Calculated properties

Crystal & Space group & Case & measured & Functional & Remark & Result \\
\hline
antiperovskite CMgNi$_3$ & - & - & - & AM05 & - & N(E) within ~0.2 eV of E$_F$ 0.865 states/eV per atom \\
InN$_2$Sc & P$\bar{4}$m2 & (001) biaxial strain, ε = +0.5% & - & DFT-PBE & - & hole effective mass (harmonic mean over directions) 1.186 mₑ; strain energy per atom 0.252 meV atom⁻¹; ⟨σ$_∥$⟩ (tension positive) 0.637 GPa \\
Heusler ZrCu2Al & Fm-3m & - & - & DFT (LDA) & - & volume per atom 14.2 Å³/atom \\
CdZnSe2 & P-4m2 & at 2 GPa & CdZnSe2 (alloy, F-43m) at ambient pressure: band gap 2.1 eV (experimental value quoted from Adachi's 2009 compilation) & HSE06@PBE & - & calculated band gap 1.83 eV \\
tetragonal TlInSe2 & I4/mcm & - & - & DFT-PBEsol & without LO-TO splitting & highest phonon wavenumber at q = 0 (without LO–TO splitting) 227 cm^-1 \\
AlN (aluminum nitride) & - & - & band gap 6.2 eV (2H, direct) & HSE06@PBE & - & calculated band gap 5.54 eV \\
C$_3$NbTaV & I4mm & - & - & DFT-PBEsol & - & bulk modulus K 320 GPa \\
BePd & Pm$\bar{3}$m & constrained to the PdCu lattice & - & DFT-PBEsol & - & calculated band gap 0.00 eV \\